DFT results

RbNaMg₃O₄ [No. 8] / TASK / calculated energy gap: 5.0 eV
Al2GeTe [I-42d] / an optimally tuned hybrid with spin-orbit coupling / calculated energy gap: 1.6 eV
CdZn₄Se₄S [No. 82] / HSE06 / calculated energy gap: 2.3 eV
Zr₅AgPb₃ [No. 193] / r²SCAN / calculated energy gap: 0.0 eV
Li2SnSe3 [Cc] / HSE06 / calculated energy gap: 2.4 eV
La₂(CN₂)NCl [No. 65] / G0W0 with spin-orbit coupling / calculated energy gap: 3.0 eV
CsBaBr₃ [No. 161] / r²SCAN+rVV10 / calculated energy gap: 5.0 eV
Tb₂FeCo₂ [No. 71] / r²SCAN (remark: 4f levels left out) / calculated energy gap: 0.0 eV
KZnSb [No. 194] / HSE06 / calculated energy gap: 1.3 eV
TiMo₅ [No. 12] / r²SCAN+D4 / calculated energy gap: 0.0 eV
KCu₃TiSe₄ [No. 215] / HSE06 / calculated energy gap: 2.4 eV
thortveitite-type calcium pyroarsenate / HSE06 / calculated energy gap: 5.7 eV
Zn₄OSe₃ [No. 215] / HSE06 / calculated energy gap: 1.4 eV
Ga₂GeS [No. 122] / HSE06 / calculated energy gap: 1.6 eV
RbZnBr3 [Cmc21], start: r²SCAN / GW (G₀W₀@r²SCAN) / calculated energy gap: 6.2 eV
Ca3Mg4Sn4 [Immm] / r²SCAN+rVV10 / calculated energy gap: 0.0 eV
Nb₅SiB₂ T2 phase / r²SCAN / calculated energy gap: 0.0 eV; vs expt.: band gap = 0 eV (Mo5SiB2 type (T2 phase), a metal, no gap)
Ti₂Sn₃O₁₀ [No. 35] / HSE06 / calculated energy gap: 3.6 eV
As₄O₅Cl₂ [No. 14] / DD-r²SCANH with spin-orbit coupling / calculated energy gap: 5.6 eV
IrTe₂ (iridium ditelluride) [No. 164] / vdW-DF-cx / calculated energy gap: 0.0 eV; vs expt.: IrTe2 (C2/m): band gap = 0 eV (a metal, no gap)
Y₄In₄O₁₁ [No. 1] / r²SCAN+rVV10 / calculated energy gap: 1.9 eV
BaSr₃Ti₄O₁₂ [No. 123] / HSE06 / calculated energy gap: 3.3 eV; vs expt.: Ba0.25Sr0.75TiO3 (alloy, Pm-3m): band gap = 3.4 eV (film, UV-vis spectrophotometry)
CsLaS₂ [No. 166] / HSE06 / calculated energy gap: 3.4 eV
Ag₆Pb₃ZnFe₂S₁₂ [No. 82] / HSE06 / calculated energy gap: 0.0 eV